formula & symmetry & case & method & remark & result & measured \\
\hline
InGaP2 & P-4m2 & on the lattice of InGaAs2 & r²SCAN+rVV10+SOC & without LO-TO splitting & top optical phonon 306 cm⁻¹ & unstrained InGaP2 (alloy, F-43m): highest zone-centre phonon = 372 cm⁻¹ (infrared transmission) \\
CuVCl2F & #12 & at a pressure of 1.5 GPa & r2SCAN & - & longest distance from Cu to its first shell of neighbours 2.394 Å; change in volume -2.948 % & - \\
Ta3Se8 & #148 & - & r2SCAN & - & density of states within about 0.4 eV of the Fermi level 0.394 states/eV per atom & - \\
HfNi6Ge3Si3 & P-6m2 & - & PBEsol & - & volume 12.6 Å³ per atom & - \\
ordered MgIn0.5Al1.5O4 & #8 & ε_biax = -0.8% in the (100) plane & PBEsol & - & longest distance from Al to its first shell of neighbours 2.033 Å; strain normal to the (100) plane 0.626 % & - \\
Sr2HfTiO6 & P4/mmm & at 5 GPa & PBE & - & lattice constant a 5.653 Å; lattice constant c 4.030 Å; density 6.417 g/cm³; mean distance to the nearest neighbour 2.141 Å; shortest distance from Hf to its first shell of neighbours 2.015 Å; longest distance from Hf to its first shell of neighbours 2.055 Å & - \\
15R-SiC & - & ε_biax = -0.5% in the (0001) plane & HSE06 & - & theoretical smallest direct gap 4.303 eV & unstrained SiC (cubic, F-43m): smallest direct gap = 6.0 eV (300 K) \\
WTaB4 & #187 & - & optB86b-vdW & doubtful: it includes the strain energy of another functional's geometry & energy of formation -0.50 eV per atom & - \\